Calculated properties

Compound & Space group & Functional & V/N [Å³/atom] & measured \\
\hline
VBi$_{2}$LiO$_{6}$ & R3 & DFT (r2SCAN) & 12.4 & - \\
RuNbB$_{2}$ & Pmc2$_{1}$ & DFT (PBEsol) & 10.4 & - \\
Ga$_{2}$Ag$_{3}$Mg & Pmmn & DFT (r2SCAN) & 17.1 & - \\
TlBaPbBiAsF5 & Pmn21 & rev-vdW-DF2 & 22.1 & - \\
Bi4Ti3O12 & Aea2 & r2SCAN+rVV10 & 12.7 & Bi4Ti3O12 (Fmmm): volume 12.97 Å³/atom (diffraction) \\
KGeNbO5 & Pnma & r2SCAN+rVV10 & 13.4 & - \\
NbTaSe$_{6}$ & Pm & rev-vdW-DF2 & 21.4 & - \\
BiPb$_{3}$In & Cm & r2SCAN+rVV10 & 30.0 & - \\
Pt$_{2}$PdBa$_{6}$ & P-3m1 & r2SCAN+rVV10 & 44.5 & - \\
Dy$_{9}$S$_{8}$F$_{11}$ & C2/m & r2SCAN+rVV10 & 15.1 & - \\
Al$_{4}$Mn$_{3}$Si$_{2}$C$_{2}$ & C2/c & DFT (r2SCAN) & 12.6 & - \\
V$_{4}$Th$_{3}$O$_{16}$ & P2$_{1}$ & DFT (r2SCAN) & 13.5 & - \\
Nb$_{3}$CuO$_{8}$ & P1 & DFT (PBEsol) & 13.6 & Nb3CuO8 (P21/c): volume 11.67 Å³/atom (diffraction) \\
SnHgK$_{2}$ & Cmcm & DFT (r2SCAN) & 37.6 & - \\
KNa2PO4 & P21/c & DFT (r2SCAN) & 13.9 & - \\
V$_{4}$ZnN$_{3}$ & P-6m2 & DFT (r2SCAN) & 9.9 & - \\
Sb$_{2}$S$_{5}$ (antimony(V) sulfide) & P2$_{1}$ & r2SCAN+rVV10 & 27.1 & - \\
eulytine (bismuth orthosilicate) & - & DFT (r2SCAN) & 14.4 & volume 14.28 Å³/atom (diffraction) \\
CuCdAuSiTe4 & Pc & HSE06+D3 & 27.9 & - \\
Ge$_{5}$Te$_{4}$Se & R3m & r2SCAN+rVV10 & 26.3 & - \\
half-Heusler InLiSi & - & DFT (r2SCAN) & 20.2 & - \\
Li2In4AlAs3Se4 & Cmc21 & r2SCAN+rVV10 & 26.1 & - \\
Rh$_{2}$CaSi$_{2}$ & I4/mmm & DFT (PBEsol) & 16.3 & - \\
SnTa$_{8}$Ti & R3m & DFT (r2SCAN) & 18.2 & - \\
Cd$_{3}$Ag & Pmmn & DFT (r2SCAN) & 19.8 & - \\
GaBi$_{2}$AsTe$_{6}$ & R-3 & r2SCAN+rVV10 & 33.8 & - \\
Cu$_{7}$Bi$_{8}$AgO$_{8}$Se$_{2}$S$_{6}$ & Pmm2 & r2SCAN+rVV10 & 16.4 & - \\
Ta$_{4}$Cu$_{2}$O$_{11}$ & C2 & r2SCAN+U & 12.3 & - \\
VCaKO$_{4}$ & P2$_{1}$/c & hybrid DFT (HSE06) & 21.6 & - \\
Ti2CdC & P63/mmc & DFT (PBEsol) & 14.5 & - \\
Mo$_{2}$V$_{2}$C$_{3}$ & I4/mmm & DFT (r2SCAN) & 10.6 & - \\
Au3Cr7O12 & P-62m & r2SCAN+U & 11.2 & - \\